Ta3W2Nb3 (Imm2, no. 44) | DFT-r2SCAN | volume 17.4 Å³ per atom
BaLaNiSbO6 (Cm, no. 8) | CHGNet 0.3.0 (machine-learned potential) | volume 13.5 Å³ per atom
AuS (P6_3/mmc, no. 194) | rev-vdW-DF2 | volume 18.9 Å³ per atom
Nb3Cr (P4/mmm) | DFT-r2SCAN | volume 16.4 Å³ per atom
MgPb3S2SeTe (I4mm, no. 107) | TPSS | volume 28.2 Å³ per atom
LuInS3 (Cmc2_1, no. 36) | PET-OMAD-S+D3(BJ) (machine-learned potential) | volume 23.2 Å³ per atom
Mn2Au4Ni3 (C2/m, no. 12) | DFT-HSE06 | volume 15.4 Å³ per atom
Au6In (R-3, no. 148) | DFT-PBEsol | volume 17.7 Å³ per atom
Ge2Mg2STe3 (P4/mmm, no. 123) | DFT-PBEsol | volume 24.1 Å³ per atom
chalcopyrite CdGeAs2, biaxially strained by +0.75% in the (110) plane | PET-OMat-S (machine-learned potential) | volume 26.7 Å³ per atom
galena (PbS) (Fm-3m, no. 225) | DFT (LDA) | volume 25.0 Å³ per atom; vs experiment: volume = 26.15 Å³/atom (diffraction)
BaIn (P-1, no. 2) | SevenNet-0 (machine-learned potential) | volume 39.6 Å³ per atom
ZnAs2F12 (P-1, no. 2), at a pressure of 6 GPa | PET-MAD-S 1.6+D3(BJ) (machine-learned potential) | volume 10.4 Å³ per atom
Ni5Au (P4/mmm, no. 123) | PET-OMat-S (machine-learned potential) | volume 12.0 Å³ per atom
Mn2Al3Ga3 (C222), -2.4% biaxial strain in the (001) plane | PET-OMat-S (machine-learned potential) | volume 13.8 Å³ per atom
TaWNb2S8 (P3m1) | rVV10 | volume 19.7 Å³ per atom
Pd2In3Bi (Fmm2, no. 42) | DFT-PBEsol | volume 20.8 Å³ per atom
K5PtAgO2 (P4/mmm, no. 123) | MACE-MPA-0 (machine-learned potential) | volume 30.4 Å³ per atom
Ba2ScBiN6 (P4/mmm), +0.8% uniaxial strain along [110] | DFT-PBEsol | volume 15.8 Å³ per atom
Hg5ZnS4Te2 (P3m1, no. 156) | DFT (LDA) | volume 26.3 Å³ per atom
Ru2IrCo3Ni2 (Pmmm, no. 47) | DFT-PBEsol | volume 11.6 Å³ per atom
Pu2C3-type Y2C3, [110] axis strained uniaxially by -2% | mBEEF | volume 14.0 Å³ per atom
In4GeSb2Se (I-42m, no. 121) | DFT-HSE06 | volume 32.3 Å³ per atom
low-temperature orthorhombic La2NiO4 | DFT-r2SCAN | volume 13.6 Å³ per atom; vs experiment: volume = 13.39 Å³/atom (diffraction)
L10 PtFe (P4/mmm, no. 123) | DFT (LDA) (remark: not the ground state) | volume 12.9 Å³ per atom; vs experiment: volume = 13.80 Å³/atom (diffraction)
C2H5PO2 (P1, no. 1), at a pressure of 4 GPa | DFT (LDA) | volume 7.4 Å³ per atom
ZnO (R3m, no. 160), biaxially strained by -1% in the (10-10) plane | Tersoff (force field) | volume 11.7 Å³ per atom; vs experiment: unstrained ZnO (P63mc): volume = 11.80 Å³/atom (diffraction)
Sc5RhPt4 (P4/mmm, no. 123) | DFT-PBEsol | volume 17.1 Å³ per atom
Cd4SnS5 (R-3m, no. 166) | vdW-DF-C09 | volume 20.7 Å³ per atom
SrSn3Ti4O12 (Amm2, no. 38), [010] axis strained uniaxially by -0.5% | PET-OMat-S (machine-learned potential) | volume 14.1 Å³ per atom
VMoP2 (P63/mmc) | PET-OMat-S (machine-learned potential) | volume 13.9 Å³ per atom
HfMnGaC (P-6m2, no. 187), without spin polarization | DFT-r2SCAN | volume 13.4 Å³ per atom